DFT results

Cu1 Li2 in I4/mmm by PBEsol+SOC => density of states within about 0.2 eV of the Fermi level 0.383 states/eV per atom, mean Fermi velocity 6.932 10⁵ m/s
RuGa2 in Fddd, -1% biaxial strain in the (100) plane by HSE => volume 13.8 Å³/atom
Cu1 Hf2 Mo1 in P4/mmm, keeping the Hf2MoPt lattice by HSE => density of states within about 0.2 eV of the Fermi level 0.710 states/eV per atom, mean Fermi velocity 4.762 10⁵ m/s
Co4 Lu1 Y3 in Cm, under 7.5 GPa pressure by r2SCAN-L => density of states within about 0.2 eV of the Fermi level 0.850 states/eV per atom
Li2O in Fm-3m, +4.5% uniaxial strain along [001], other dimensions held by r2SCAN+D4 => lowest optical phonon at the zone centre (negative if imaginary) 426.7 cm⁻¹, mean electronic relative permittivity 2.745, long-wavelength refractive index (mean over directions) 1.657, birefringence (extraordinary less ordinary index) -0.002; vs experimental value: unstrained Li2O (Fm-3m): electronic permittivity 2.68 (infrared reflectivity), refractive index 1.644 (at 589 nm, handbook value)
Ga2TeSSe in Cc by HSE => density 4.275 g/cm³, mean distance to the nearest neighbour 2.392 Å, lattice constant a 10.41 Å, lattice constant b 9.928 Å, lattice constant c 7.298 Å, β of the conventional cell 128.9 °
Hf1 Nb1 O8 Sr1 V1 in Cm by GGA-PBEsol => static dielectric constant 12.1
Mg2 O6 Si1 Sn1 in C2/m by PET-OMAD-S (machine-learned potential) => elastic Debye temperature 524.7 K
Zr2SiGeO8 in I-4m2, +2% biaxial strain in the (110) plane, other dimensions held by GGA-PBEsol => static dielectric constant 16.3
Ti3Si2 in P4/mbm by PET-OMat-S (machine-learned potential) => formation energy -0.77 eV/atom
CdSiPBi in I212121, +2.4% uniaxial strain along [010], other dimensions held by r²SCAN (remark: without LO-TO splitting) => highest zone-center phonon frequency 403 cm-1
Ca1 Ga1 Ir1 La1 in Amm2 by r2SCAN+SOC => volume 24.9 Å³/atom